[PET-OMat-S (machine-learned potential)] Ge2Sb2Te5 (space group Cm): volume per atom = 32.3 Å³/atom
[PBE] LuIn2GaO6 (space group P-6m2) (remark: without LO-TO splitting): highest optical phonon frequency at Γ = 651 cm^-1
[TASK] SrTiO3 (space group P4mm), at 6 GPa: calculated band gap E_g = 2.78 eV; vs measured: SrTiO3 (cubic perovskite, Pm-3m) at ambient pressure: band gap = 3.1 eV
[PBEsol] YGdO3 (space group P3m1): reciprocal of the direction-averaged inverse hole effective mass = 0.962 mₑ, largest single-site spin moment (m_max) = 6.774 μ_B
[SevenNet-0 (machine-learned potential)] Ni3PtCo2Fe6 (space group Pm): volume per atom = 11.8 Å³/atom
[HSE06@PBE] NbTaK6S16 (space group C2): calculated min. direct gap = 2.147 eV
[PBE] HfZrN2Br2, sheet: valence band maximum below the vacuum level = 6.06 eV
[GFN1-xTB (tight binding)] wurtzite GaN (space group P63mc), at 8 GPa: volume per atom = 12.1 Å³/atom; vs measured: GaN (P63mc) at ambient pressure: volume = 11.52 Å³/atom (diffraction)
[SevenNet-0+D3(BJ) (machine-learned potential)] Cd2Mg2Se3Te (space group P3m1), biaxially strained by +2.4% in the (0001) plane (remark: without LO-TO splitting): highest optical phonon frequency at Γ = 286 cm^-1
[PBE+D3(BJ)] ReMo2WS8 (space group Pmm2), +0.75% [001] uniaxial strain: length of lattice vector a = 3.132 angstrom, lattice parameter b = 12.06 angstrom, c-axis lattice parameter = 5.497 angstrom, density = 6.548 g cm⁻³, mean nearest-neighbour (NN) spacing = 2.395 angstrom, shortest S nearest-neighbour distance = 2.373 angstrom
[GW (G0W0 from PBEsol)] Zr2PbSrO6 (space group Pmm2), +1.6% biaxial (010) strain at constant perpendicular cell length: calculated min. direct gap = 4.458 eV
[r2SCAN+SOC] PbF4, 2D slab: CBM depth below vacuum = 7.51 eV